DFT results

[r2SCAN] BaPdGe2 (space group Cmcm): average volume per atom = 23.6 A^3/atom
[r2SCAN] Ba3Sc2TiO8 (space group P4/mmm), nonmagnetic calculation: average volume per atom = 14.6 A^3/atom
[r2SCAN] Sc4GeSe3 (space group P2/c): average volume per atom = 20.6 A^3/atom
[r2SCAN+U] Na2Ti12O25 (space group P1): average volume per atom = 12.4 A^3/atom
[r2SCAN] Sr2Rh3Ga9 (space group C2/c): average volume per atom = 17.6 A^3/atom
[r2SCAN] ZrTaC (space group C2/m): average volume per atom = 15.4 A^3/atom
[r2SCAN+rVV10] In2SnSe4 (space group Fddd): average volume per atom = 27.9 A^3/atom
[r2SCAN] TlY6S4 (space group Cmcm): average volume per atom = 23.6 A^3/atom
[r2SCAN+D4] platinum ditelluride (space group R-3m), nonmagnetic calculation: average volume per atom = 27.3 A^3/atom [observed: PtTe2 (P-3m1): volume 24.43 Å³/atom (diffraction)]
[r2SCAN+rVV10] LiScS2 (space group R-3m): average volume per atom = 17.7 A^3/atom
[r2SCAN] BaGa12O19 (space group P63/mmc): average volume per atom = 10.5 A^3/atom
[HSE06] Zn3Se2S (space group Cc): average volume per atom = 22.0 A^3/atom
[HSE06] Cu4ScRh3(SO4)8 (space group C2/m): average volume per atom = 13.7 A^3/atom
[r2SCANh] PbZr7O8Se8 (space group R3), nonmagnetic calculation: average volume per atom = 17.1 A^3/atom
[r2SCAN] CuPbAs (space group P-6m2): average volume per atom = 21.6 A^3/atom
[r2SCAN+rVV10] Ag16Hg8CrSn7Se32 (space group Cm): average volume per atom = 27.3 A^3/atom
[r2SCAN] Ti3MoGa2 (space group Cmmm): average volume per atom = 15.6 A^3/atom
[r2SCAN+rVV10] ordered BaZr0.125Ti0.875O3 (space group I4mm): average volume per atom = 13.0 A^3/atom
[r2SCAN+rVV10] chalcopyrite AuInTe2: average volume per atom = 32.8 A^3/atom
[r2SCAN] LiHgAsO4 (space group Pnma): average volume per atom = 13.0 A^3/atom
[HSE06] Y2BeO4 (space group Pnma): average volume per atom = 13.0 A^3/atom [observed: volume 12.98 Å³/atom (diffraction)]
[r2SCAN+U] Cu16Mg7VO32 (space group Cm): average volume per atom = 11.2 A^3/atom
[r2SCAN] Sc2MgN (space group R-3m), no spin: average volume per atom = 17.7 A^3/atom
[r2SCAN] Ruddlesden–Popper Ba3Zr2O7: average volume per atom = 16.1 A^3/atom
[r2SCANh] LiGeSbTe3 (space group P3m1): average volume per atom = 28.1 A^3/atom
[r2SCAN] BaSrBiInO6 (space group F-43m): average volume per atom = 14.8 A^3/atom
[r2SCAN] β-silver orthovanadate: average volume per atom = 15.2 A^3/atom [observed: Ag3VO4 (C2/c): volume 14.55 Å³/atom (153 K, diffraction)]
[r2SCAN+rVV10] ordered AgTe1.5S0.5 (space group Cc): average volume per atom = 26.1 A^3/atom
[r2SCAN] MnZn5 (space group Cmmm): average volume per atom = 14.0 A^3/atom
[r2SCANh] Sr24W7SbO48 (space group P-1): average volume per atom = 14.3 A^3/atom
[r2SCAN] Mn2CoSn3 (space group Cmmm): average volume per atom = 19.4 A^3/atom
[r2SCAN+rVV10] RbCuZrTe3 (space group P21/m): average volume per atom = 31.6 A^3/atom